DFT results

| Crystal | Space group | System | observed | Method | Volume [Å³/atom] |
|---|---|---|---|---|---|
| rock-salt lanthanum monosulfide | - | at 0.5 GPa | LaS (Fm-3m) at ambient pressure: volume = 25.08 Å³/atom (diffraction) | r²SCAN | 25.4 |
| GaBP2 | #156 | +2.4% biaxial strain in the (0001) plane | - | DFT-LDA | 16.1 |
| zinc-blende ZnTe | - | -1% biaxial strain in the (001) plane | unstrained ZnTe (F-43m): volume = 28.22 Å³/atom (diffraction) | LAK | 29.7 |
| rock-salt lanthanum phosphide | #225 | - | volume = 27.18 Å³/atom (diffraction) | GGA-PBE | 27.9 |
| rock-salt titanium carbide | - | - | volume = 10.13 Å³/atom (diffraction) | r²SCAN | 10.1 |
| CaSiF6 (calcium hexafluorosilicate) | #225 | - | - | PET-MAD-S 1.6 (machine-learned potential) | 15.3 |
| D022 tantalum trialuminide | #139 | at 3 GPa | TaAl3 (I4/mmm) at ambient pressure: volume = 15.75 Å³/atom (293 K, diffraction) | r²SCAN | 15.3 |
| hexagonal InGaO3 | P63/mmc | - | volume = 11.42 Å³/atom (diffraction) | PET-OMat-S (machine-learned potential) | 12.0 |
| rock-salt LiCl | Fm-3m | - | volume = 17.00 Å³/atom (diffraction) | WC | 16.4 |
| Ta3NbC4 | Cmmm | - | - | GGA-PBEsol | 11.0 |
| InAl2P3 | #156 | - | - | GFN1-xTB (tight binding) | 23.1 |
| gamma-MoC | P-6m2 | - | - | r²SCAN | 10.3 |
| HgTe | F-43m | at 4 GPa | HgTe (F-43m) at ambient pressure: volume = 33.50 Å³/atom (diffraction) | r²SCAN | 32.8 |
| ordered W0.5Mo0.5 | #65 | - | - | GGA-PBE | 15.9 |
| InAlP2 | P-4m2 | - | - | GFN1-xTB (tight binding) | 23.8 |
| Ge2SiC | #115 | - | - | PET-MAD-S 1.6 (machine-learned potential) | 16.4 |